Calculated properties

Formula, Symmetry, Case, Theory, Remark, Result, measured
Mo1 Ni11 Y1, Imm2, -, DFT-PBE, -, lattice constant a 4.666 Å; lattice constant b 8.244 Å; lattice constant c 8.330 Å, -
Au1 Br6 Cu1 K2, I4/mmm, -, DFT (LDA), -, volume 28 Å³ per atom, -
F4 Si1, C2/c, (001) in-plane biaxial strain of -1%, r2SCAN+D3(BJ), -, mean electron mass 0.62 electron masses, -
Ba2SrTlO, P4/mmm, -, BLYP, -, volume 34 Å³ per atom, -
Ca1 Ge4 O9, C2, -, DFT-HSE06, doubtful: it includes the strain energy of another functional's geometry, energy of formation -2.0 eV per atom, -
Au1 Ni3 Sn3, Cm, -, DFT-PBEsol, -, density of states within about 0.2 eV of the Fermi level 0.490 states/eV per atom, -
beta-BaCu₂S₂, -, "uniaxial [110] strain of +1.5%, laterally clamped", PET-MAD-S 1.6 (machine-learned potential), -, "energy relative to the unstrained cell 1.406 meV/atom; uniaxial stress, positive in tension 1.528 GPa", -
Cd2 S1 Se3 Zn2, R3m, -, Stillinger-Weber (force field), -, volume 24 Å³ per atom, -
WV2O6, P42/mnm, -1.5% uniaxial strain along [100], DFT-r2SCAN, -, "density of states within about 0.4 eV of the Fermi level 0.370 states/eV per atom; spin polarisation near the Fermi level 99.17 %; largest spin moment on one atom 1.564 μB; energy relative to the unstrained cell 1.074 meV/atom; uniaxial stress, positive in tension -2.243 GPa", "unstrained WV2O6 (P42/mnm): ordered moment 0.9 μB (for V, neutron powder diffraction)"
Co1 Fe2 Ni1, P4/mmm, using the Fe₂NiPt cell parameters, SevenNet-0 (machine-learned potential), -, bulk modulus 106 GPa, -
S2 Zr1, P6₃/mmc, -, rev-vdW-DF2, -, volume 22 Å³ per atom, -
CsTlTcFCl5, P4mm, -, DFT (LDA), doubtful: it includes the strain energy of another functional's geometry, energy relative to the Imm2 order -12.88 meV/atom, -
Fe1 Mo1 Ti6, I4/mmm, -, PET-OMat-S (machine-learned potential), without LO-TO splitting, top optical phonon 283 cm⁻¹, -
CaAl2Te4, P-42m, -, PET-OMAD-S (machine-learned potential), -, bulk modulus 25 GPa, -
Cs2NaInBr6, Fm-3m, -, PET-MAD-S 1.6+D3(BJ) (machine-learned potential), -, bulk modulus 20 GPa, -
K1 Na1 Se1, P4/nmm, -, DFT-r2SCAN, -, density 2.710 g/cm³; mean distance to the nearest neighbour 3.041 Å; lattice constant a 4.733 Å; lattice constant c 7.716 Å; mean distance from the Na site to its 4 nearest neighbours 2.909 Å, -